Simulation summary

We ran PBEsol on the Hf-Cd compound HfCd2 (P63/mmc) (-1% biaxial strain in the (0001) plane) and found that its volume is 20 Å³ per atom.
We ran PBEsol on TiMoSeS (P3m1) (+0.75% uniaxial strain along [11-20]) and found that its volume is 15 Å³ per atom.
When BaAl2SnO6 (barium aluminum tin oxide) (P4/mmm) (at 12 GPa) is calculated with PET-OMAD-S (machine-learned potential), the volume is 10 Å³ per atom.
We ran PBEsol on the Fe-Pt-Cu compound Fe2Pt2Cu3 (I4/mmm) (on the lattice of Fe2Pt2Ni3) and found that its density of states within about 0.2 eV of the Fermi level is 0.550 states/eV per atom, its spin polarisation near the Fermi level is -32.57 % and its largest spin moment on one atom is 2.758 μB.
We ran mBJ on Na2H4NiSe2O10 (P-1) (-1% biaxial strain in the (100) plane) and found that its magnetic moment is 0.1 μB per atom.
We ran PBEsol on Sr2TiN2Br2 (I4/mmm) (at 10 GPa) and found that its change in volume is -13.14 %.
When unstrained Y2O3 (Ia-3) is measured, the band gap is 5.6 eV (approximate value). We ran PBEsol on Y2O3 (yttrium oxide) (P21/m) (+0.75% biaxial strain in the (010) plane) and found that its calculated band gap is 2.8 eV.
We ran PBE on the Pd-Au-Sn compound Pd5AuSn2 (Amm2) (remark: doubtful: it includes the strain energy of another functional's geometry) and found that its formation energy is -0.3 eV per atom.
When the Mn-Ir-Cu compound Mn2IrCu (Pmmm) (-1.2% uniaxial strain along [100]) is calculated with PET-OMat-S (machine-learned potential), the energy relative to the unstrained cell is 1.194 meV/atom and the uniaxial stress, positive in tension is -2.527 GPa.
When Zr2TiPdSi4 (zirconium titanium palladium silicide) (Pm) (+3% uniaxial strain along [001]) is calculated with optB86b-vdW, the density of states within about 0.2 eV of the Fermi level is 0.419 states/eV per atom.
When MnPt3 (Pm-3m) is measured, the ordered moment is 3.6 μB (for Mn, 77 K, neutron diffraction with magnetization). We ran optB88-vdW on L12 MnPt3 (Pm-3m) (spins alternating (111) planes) and found that its density of states within about 0.4 eV of the Fermi level is 1.019 states/eV per atom, its largest spin moment on one atom is 3.715 μB and its energy relative to the ferromagnetic start is 183.3 meV per Mn atom.
When TiZrO4 (titanium zirconium oxide) (I41/a) is calculated with MACE-MPA-0+D3(BJ) (machine-learned potential), the volume is 11 Å³ per atom.
When Ti2NbVO8 (titanium niobium vanadium oxide) (Pmmm) (+2% biaxial strain in the (100) plane, other dimensions held) is calculated with PBEsol, the density of states within about 0.4 eV of the Fermi level is 0.417 states/eV per atom, the spin polarisation near the Fermi level is 59.88 %, the largest spin moment on one atom is 1.260 μB, the energy relative to the unstrained cell is 11.46 meV/atom and the mean in-plane stress, positive in tension is 8.717 GPa.
When AlB2P3 (P-3m1) is calculated with optB88-vdW, the density of states within about 0.4 eV of the Fermi level is 0.245 states/eV per atom.
When the Hf-Mn-Ga compound HfMn6Ga6 (P6/mmm) is calculated with PET-OMat-S (machine-learned potential), the elastic constant C44 is 63.51 GPa, the Poisson's ratio (Hill average) is 0.254, the longitudinal speed of sound in a polycrystal is 4.828 km/s, the transverse speed of sound in a polycrystal is 2.773 km/s and the elastic Debye temperature is 378.7 K.
When the Li-Pb compound Li2Pb (Fd-3m) is calculated with LDA (remark: without LO-TO splitting), the highest zone-center phonon is 491 cm⁻¹.
Experiment gives unstrained MgGeO3 (Pbca) an optical gap of 5.68 eV (polycrystal, 295 K, diffuse reflectance). We ran HSE06@PBE on MgGeO3 (C2/m) (-3% biaxial strain in the (001) plane) and found that its calculated band gap is 4.7 eV.
We ran PBE on HfTaNbN3 (hafnium tantalum niobium nitride) (Cm) (+3.38% shear strain between [001] and [010]) and found that its density of states within about 0.4 eV of the Fermi level is 0.320 states/eV per atom, its energy relative to the unstrained cell is 6.587 meV/atom and its shear stress is 5.699 GPa.
We ran HSE06 on a 2D form of SrSnSe2Te (remark: doubtful: this k-mesh is coarse for a metal) and found that its work function is 5.6 eV.
We ran PET-OMat-S (machine-learned potential) on KCrP2O7 (C2) and found that its volume is 16 Å³ per atom.
We ran LDA on TaWMo2S8 (Pmm2) (+0.8% uniaxial strain along [001]) and found that its calculated band gap is 0.0 eV.
When CsCuH4SO5 (Cm) is calculated with PBE, the mean distance from the Cu site to its 4 nearest neighbours is 2.141 Å.
We ran PET-OMat-S (machine-learned potential) on Cs4PdNiSb4 (cesium palladium nickel antimonide) (C2/m) and found that its shear modulus (Hill average) is 6.17 GPa, its Young's modulus (Hill average) is 16.20 GPa, its Poisson's ratio (Hill average) is 0.313, its longitudinal speed of sound in a polycrystal is 2.145 km/s, its transverse speed of sound in a polycrystal is 1.118 km/s and its elastic Debye temperature is 109.1 K.
We ran revTPSS on In3AlN2Sb2 (Cmm2) (at 2 GPa) and found that its density of states within about 0.2 eV of the Fermi level is 0.259 states/eV per atom.
We ran PBEsol on FeCo2CSn (P4/mmm) (+3.38% shear strain between [001] and [110]) and found that its density of states within about 0.2 eV of the Fermi level is 0.852 states/eV per atom, its spin polarisation near the Fermi level is -1.19 % and its largest spin moment on one atom is 1.118 μB.
We ran LDA on MnNiSSe (Pmc21) (-1% uniaxial strain along [100]) and found that its density of states within about 0.2 eV of the Fermi level is 0.430 states/eV per atom, its spin polarisation near the Fermi level is 76.16 % and its largest spin moment on one atom is 3.598 μB.
When Li2CuTeS3I (Cm) is calculated with PET-MAD-S 1.6 (machine-learned potential), the volume is 24 Å³ per atom.
We ran PBEsol on Co6ZrSiGe5 (P6mm) and found that its volume is 13 Å³ per atom.
When MnVP2O8 (P21/m) is calculated with PBE+U, the largest spin moment on one atom is 4.620 μB.
When Mg3ZnO4 (magnesium zinc oxide) (Pm-3m) is calculated with r²SCAN (remark: without LO-TO splitting), the highest zone-center phonon is 532 cm⁻¹.
We ran PBE on Cu3PSb (Pmm2) and found that its volume is 17 Å³ per atom.
When CrPt2CoO4 (chromium platinum cobalt oxide) (P-1) is calculated with PET-OMat-S (machine-learned potential), the bulk modulus is 195 GPa.